Simulation summary

Task: estimate the mBEEF result for CO2 (carbon dioxide) (No. 136) (pressure: 2 GPa).
Answer: calculated band gap 7.41 eV

Task: estimate the DFT (PBEsol) result for NbRh2Zn (I4/mmm) (+3.6% shear strain between [001] and [110]).
Answer: calculated band gap 0.00 eV

Q: What does HSEsol give for Ti2Pd2GeSi (Pmc21)?
A: The calculated band gap is 0.00 eV.

Task: estimate the hybrid DFT (HSE06) result for Zn2LaSrSi2 (No. 164).
Answer: calculated band gap 0.00 eV

Task: estimate the DFT (r2SCAN) result for a sheet of CdBr2 (-1% uniaxial strain in its plane, at right angles to a shortest lattice vector).
Answer: calculated band gap 3.93 eV

Task: estimate the MS-B86bl result for Zr4S6SeTe (No. 156).
Answer: calculated band gap 0.00 eV

Q: What does r²SCAN0 give for CCl3F3Si (No. 12) ([100] axis strained uniaxially by +2.4%)?
A: The calculated band gap is 9.00 eV.

Task: estimate the HSE06+D3 result for alpha-nitrogen (N) (remark: doubtful: the pseudopotential, basis or grid may have caused an error).
Answer: calculated band gap 9.58 eV
Experiment gives N2 (Pa-3) an optical gap of 8.5 eV (film, 6 K, VUV absorption).

Task: estimate the mBJ result for MgCu2SiSe4 (Pmn21) (-1% uniaxial strain along [010]).
Answer: calculated band gap 1.68 eV

Q: What does hybrid DFT (HSE06) give for AlCoCl6 (No. 15)?
A: The calculated band gap is 3.43 eV.

Task: estimate the DD-r²SCANH result for C10H4N2S2 (P-1).
Answer: calculated band gap 3.34 eV

Q: What does hybrid DFT (HSE06) give for Sn4Rh5CoZr4 (No. 6)?
A: The calculated band gap is 0.00 eV.

Q: What does DFT (PBEsol) give for LaSH (P-6m2) (on the lattice of YSH)?
A: The calculated band gap is 1.56 eV.

Q: What does DSH give for SnHfS4 (No. 164)?
A: The calculated band gap is 2.12 eV.

Q: What does hybrid DFT (HSE06) give for VMoO5 (vanadyl molybdate) (No. 85)?
A: The calculated band gap is 2.44 eV.
As measured, it has a band gap of 1.6 eV (photoacoustic spectroscopy).

Q: What does HSE06+D3 give for As2SO2 (No. 5) (biaxial ε∥ = +3%, (001) plane)?
A: The calculated band gap is 3.60 eV.